Within DFT (r2SCAN), rhombohedral AgBr3 (space group R-3m) is found to have a volume of 31.3 Å³ per atom.

Within r²SCAN+rVV10, tetragonal AlPb4Ca5 (space group P4/mmm) is found to have a volume of 28.4 Å³ per atom.

Within DFT (PBEsol), tetragonal GaAuTe2 (space group I-42d) is found to have a volume of 29.5 Å³ per atom.

Within DFT (PBEsol), RhSn2 (space group Cmce) (+2% biaxial strain in the (010) plane) is found to have a volume of 20.7 Å³ per atom. Experimentally, unstrained RhSn2 (I4/mcm) has a volume of 19.37 Å³/atom (diffraction).

Within N12, orthorhombic PbIr2 (space group Pnma) is found to have a volume of 17.0 Å³ per atom.

Within rVV10, tetragonal Nb5Te2 (space group I4/mmm) is found to have a volume of 21.9 Å³ per atom.

Within hybrid DFT (HSE06), Ge2S5 (space group C2/m) is found to have a volume of 24.8 Å³ per atom.

orthorhombic CrZrSb (space group Pnma) was studied in MACE-MPA-0 (machine-learned potential), where its volume equals 19.7 Å³ per atom.

Within SevenNet-0 (machine-learned potential), triclinic SrSbVO5 (space group P-1) is found to have a volume of 16.4 Å³ per atom.

trigonal Ni7Ge2Si2 (space group P3m1) was studied in MACE-MPA-0 (machine-learned potential), where its volume equals 12.1 Å³ per atom.

Within hybrid DFT (HSE06), tetragonal Bi3Sr4Li4Sb (space group I4mm) (+1.5% axial strain in the [100] direction) is found to have a volume of 29.1 Å³ per atom.

Within non-SCC DFTB (tight binding), 51R-SiC is found to have a volume of 10.5 Å³ per atom. Experiment gives it a volume of 10.34 Å³/atom (51-layer polytype, diffraction).